Computed values

| crystal | symmetry | system | functional | remark | result | expt. |
|---|---|---|---|---|---|---|
| (110) FeMn₄Ni₄Pt surface | No. 83 | 14.1 Å thick film | r²SCAN | - | net spin moment 2.29 μB per atom | - |
| CuNiTa | No. 187 | - | PBEsol | without LO-TO splitting | maximum zone-center phonon frequency (no LO-TO splitting) 285 cm-1 | - |
| (111) Ba₂H₆Os surface | No. 225 | 18.4 Å thick film | PBEsol | - | E_vac − E_CBM 0.94 eV | - |
| Ag₃MnO₈P₂ | No. 2 | neutral oxygen vacancy defect (Vac_O) (site 1 of 4), 42 atoms per supercell | PBE0 | - | calculated largest E_g near the Fermi energy 2.714 eV; calculated ε(lowest unoccupied) − ε(highest occupied) 2.714 eV; net μ_spin per cell 12 Bohr magnetons; maximum spin magnetic moment on a single atom 4.258 Bohr magnetons | - |
| (101) Al₂Cu₄Y surface | No. 139 | 11.9 Å thick film | vdW-DF3-opt2 | - | DOS within ~0.2 eV of E_F 0.346 states/eV per atom | - |
| (010) ordered Ge₂.₅Si₁.₅C surface | No. 44 | 7.3 Å thick film | r²SCAN | - | mean NN distance 2.129 Å; separation of the film's two opposite outermost atomic planes 6.949 Å; shortest nearest-neighbor distance 1.844 Å | - |
| O₃TiZn | No. 36 | - | HISS | - | calculated minimum direct energy gap 4.910 eV | O3TiZn (R-3): band gap = 3.06 eV |
| HLaO | No. 216 | neutral interstitial lithium (Liᵢ), 24 atoms per supercell | PBEsol+D3 | doubtful | net μ_spin per cell 1 Bohr magnetons | - |
| Bi₂OS₂ | No. 129 | - | HSE06+D3(BJ) | - | calculated largest E_g near the Fermi energy 1.248 eV; calculated ε(lowest unoccupied) − ε(highest occupied) 1.248 eV | band gap = 0.99 eV (tetragonal layered, CeOBiS2 type, powder, diffuse reflectance) |
| BiNiSe | No. 198 | neutral selenium-on-bismuth antisite (Se_Bi), 24 atoms per supercell | HSE06 | - | DOS within ~0.4 eV of E_F 0.416 states/eV per atom | - |
| (001) CuNi₂Ti surface | No. 59 | 13.1 Å thick film | MACE-MPA-0 (machine-learned potential) | - | surface energy σ 2.02 J/m2 | - |
| Zr6AlTe2 | P31m | - | HSE06 | - | DOS within ~0.4 eV of E_F 0.602 states/eV per atom | - |
| Fe₂MnNi₂ | No. 166 | - | r2SCAN+rVV10 | - | formation enthalpy 0.00 eV/atom | - |
| (001) Ni₂PPd surface | No. 63 | 9.7 Å thick film | SCAN+rVV10 | doubtful: it includes the strain energy of another functional's geometry | surface energy σ 2.32 J/m2 | - |
| AlLa₃S₇Ti | No. 173 | substitutional chlorine on the sulfur site (Cl_S) (site 3 of 3), on 1 of 14 sublattice sites | r²SCAN | - | lattice parameter along the a axis 10.14 Å; c lattice constant 6.252 Å; average distance from the dopant site to its nearest neighbor 2.328 Å; volume change per atom -0.291 % | - |
| Ge₂Mn₆P | No. 189 | - | PBEsol | doubtful: it relaxed to a cell whose proportions differ from the given one's by over 8%; without LO-TO splitting | maximum zone-center phonon frequency (no LO-TO splitting) 495 cm-1 | - |
| Pt3TeS5 | Cm | - | HSE06+D3(BJ) | doubtful | calculated band gap 0.36 eV | - |
| Ag2ClBr | Fmm2 | (010) surface, 17.7 Å film | PBEsol | - | calculated band gap 1.45 eV | - |
| (010) O₄TiV surface | No. 11 | 11.0 Å thick film | HISS | - | E_vac − E_CBM 4.38 eV | - |
| Br₂ClCs₃ | No. 164 | - | PBEsol+D3(BJ) | - | calculated band gap 4.39 eV | - |
| (001) BaO₄Te surface | No. 14 | 6.8 Å thick film | PBEsol+D3(BJ) | doubtful: it includes the strain energy of another functional's geometry | surface energy σ 0.72 J/m2 | - |
| ordered Cu₂Te₀.₅Se₂.₅ | No. 59 | substitutional bismuth on the selenium site (Bi_Se) (next to 4 Cu), on 1 of 20 sublattice sites | r2SCAN+rVV10 | doubtful: it includes the strain energy of another functional's geometry | ΔE_sub 1.12 eV | - |
| Cu₂GaZr | No. 225 | substitutional mercury on the gallium site (Hg_Ga), on 1 of 8 sublattice sites | LDA | doubtful: it includes the strain energy of another functional's geometry | ΔE_sub 0.33 eV | - |
| HgB2C8N8 | P-3m1 | - | r2SCAN+D3(BJ)+SOC | - | electron effective mass m* 1.34 m_0 | - |
| AlInMgTe₄ | No. 82 | substitutional hafnium on the indium site (Hf_In), on 1 of 5 sublattice sites | RS-DDH | - | calculated largest E_g near the Fermi energy 1.498 eV; calculated ε(lowest unoccupied) − ε(highest occupied) 0.769 eV; net μ_spin per cell 1 Bohr magnetons; maximum spin magnetic moment on a single atom 0.595 Bohr magnetons | - |
| BiTe₂ | No. 12 | 2D sheet, 1 layer thick | HISS | - | calculated band gap 1.37 eV | - |
| SnPt3SSe7 | P3m1 | neutral Se vacancy (site 4 of 7), 36-atom cell, from the pure elements | MACE-MPA-0 (machine-learned potential) | doubtful: it includes the strain energy of another functional's geometry | ΔE_f 1.46 eV | - |
| Au₂BiCu₂Sn₃ | No. 156 | - | r2SCAN+SOC | doubtful: it includes the strain energy of another functional's geometry | formation enthalpy -0.03 eV/atom | - |
| Y3PtGa3Sn2 | P-62m | - | PBEsol | - | bulk modulus B 77 GPa | - |
| delafossite CoO₂Pd | No. 166 | substitutional calcium on the cobalt site (Ca_Co), on 1 of 7 sublattice sites | r2SCAN+rVV10 | - | ΔE_sub -1.36 eV | - |
| F₆Fr₂W | No. 225 | - | r²SCAN | - | lattice parameter along the a axis 9.268 Å | - |
| C₂Hf₄N₃Nb | No. 8 | neutral hafnium vacancy defect (Vac_Hf) (site 4 of 4), 30 atoms per supercell | PBEsol | - | DOS within ~0.4 eV of E_F 0.238 states/eV per atom | - |